[DFT-PBEsol] rhombohedral Sc₂AlGaO₆ (R3, #146): calculated E_gap = 4.26 eV
[HSE06@PBE] trigonal zinc silicon nitride (ZnSiN₂) (P3m1, #156): calculated E_gap = 2.23 eV
[PBE+D3] monoclinic Mg₅Zn₂O₇ (C2/m, #12): calculated E_gap = 2.66 eV
[DFT-PBEsol] monoclinic ordered Al₀.₅Ga₀.₅As (Cm, #8): calculated E_gap = 1.03 eV
[DFT-PBEsol] orthorhombic Mg₂SnS₃ (Immm, #71): calculated E_gap = 0.87 eV
[vdW-DF2] monoclinic Mo₂ReS₃Se₃ (Cm, #8): calculated E_gap = 0.00 eV
[DFT-PBEsol] TiGeSi, (001) film, about 9 Å thick (on the ordered crystal's own axes), with C for the outermost Ge: calculated E_gap = 0.00 eV
[DFT (LDA)] orthorhombic Co₄Cu (Immm, #71), (001)-oriented surface, 18.2 Å film: calculated E_gap = 0.00 eV
[DFT-PBE] monoclinic Ta₃Nb₃C₄N₂ (C2, #5): calculated E_gap = 0.00 eV
[LDA (VWN)] LaI2 (I4/mmm): calculated E_gap = 0.00 eV [experiment: band gap = 0 eV (metallic, no gap)]
[DFT-PBE] orthorhombic ordered Ta₀.₇₅Nb₀.₂₅ (Cmmm, #65), (010)-oriented surface, 4.7 Å film: calculated E_gap = 0.00 eV
[HSEsol] ordered Mo₀.₇₅W₀.₂₅S₂, two-dimensional (2D) nanosheet: calculated E_gap = 2.17 eV
[rev-vdW-DF2] ZrTi2SnS8 (P2), sheet, 1 layer (remark: doubtful: the cell's symmetry or starting geometry may have kept it from a lower structure): calculated E_gap = 0.24 eV
[DFT (LDA)] Sc2Se2Te (R3m), sheet, 2 layers: calculated E_gap = 0.27 eV
[DFT-HSE06] rhombohedral BaHfN₂ (R3m, #160), (11-20)-oriented surface, 3.6 Å film: calculated E_gap = 1.87 eV [experiment: bulk BaHfN2 (P4/nmm): band gap = 2.17 eV (polycrystal, optical absorption edge)]
[DFT-PBEsol] tetragonal Ni₃Fe (I4/mmm, #139), (100)-oriented surface, 3.5 Å film: calculated E_gap = 0.00 eV
[HSE06@PBE] aluminum nitride (AlN), (11-20)-oriented surface, 9.4 Å film: calculated E_gap = 4.23 eV [experiment: bulk AlN (2H, P63mc): band gap = 6.2 eV (direct)]
[PBE+D3(BJ)] monoclinic Ga₅AlPN₂As₃ (Pm, #6): calculated E_gap = 0.00 eV
[DFT-r2SCAN] monoclinic Ba₂BiPbO₆ (C2/m, #12): calculated E_gap = 0.00 eV
[HSE06@PBE] HfPtS4 (P2/m), sheet, 1 layer: calculated E_gap = 1.54 eV
[DFT-PBE] tetragonal Ni₂TlS₂ (I4/mmm, #139): calculated E_gap = 0.00 eV [experiment: band gap = 0 eV (a metal, no gap)]
[SCAN] rhombohedral chromium tribromide (CrBr₃) (R-3, #148), two-dimensional (2D) nanosheet, 2 layers: calculated E_gap = 2.52 eV [experiment: bulk CrBr3 (R-3): optical gap = 1.68 eV (4.2 K, optical absorption)]
[DFT-PBE] monoclinic TaNbV₂Se₁₀ (Cm, #8): calculated E_gap = 0.29 eV
[HSE06@PBE] gallium arsenide (GaAs), (110)-oriented surface, 4.1 Å film: calculated E_gap = 2.21 eV [experiment: bulk GaAs (F-43m): band gap = 1.42 eV (300 K, bulk)]
[r²SCAN0] rhombohedral Pb₄S₂SeTe (R3m, #160), (11-20)-oriented surface, 11.0 Å film: calculated E_gap = 2.00 eV
[HSE06@PBE] monoclinic ordered W₀.₅Mo₀.₅Se₂ (Pm, #6), two-dimensional (2D) nanosheet, 1 layer: calculated E_gap = 2.04 eV [experiment: W0.5Mo0.5Se2 (monolayer, P63/mmc): optical gap = 1.65 eV (monolayer, 12 K, photoluminescence)]
[HSE06@PBE] monoclinic gallium(III) sulfide, (010)-oriented surface, 13.1 Å film: calculated E_gap = 2.73 eV [experiment: bulk Ga2S3 (Cc): band gap = 3.4 eV]
[DFT-HSE06] trigonal ordered Hg₀.₅Zn₀.₅Se (P3m1, #156), (11-20)-oriented surface, 4.1 Å film: calculated E_gap = 2.88 eV
[HSE06@PBE] monoclinic ordered CdSe₀.₂₅Te₀.₇₅ (Cm, #8), (010)-oriented surface, 6.9 Å film: calculated E_gap = 2.32 eV
[rev-vdW-DF2] 2H-molybdenum ditelluride, two-dimensional (2D) nanosheet, 1 layer: calculated E_gap = 1.13 eV [experiment: MoTe2 (P63/mmc): optical gap = 1.19 eV (film, 1 layer, 2 K, photoluminescence)]
[DFT (LDA)] trigonal Pb₃SeTe₂ (P-3m1, #164), (10-10)-oriented surface, 11.8 Å film: calculated E_gap = 0.40 eV
[DFT-HSE06] InTe, sheet: calculated E_gap = 2.04 eV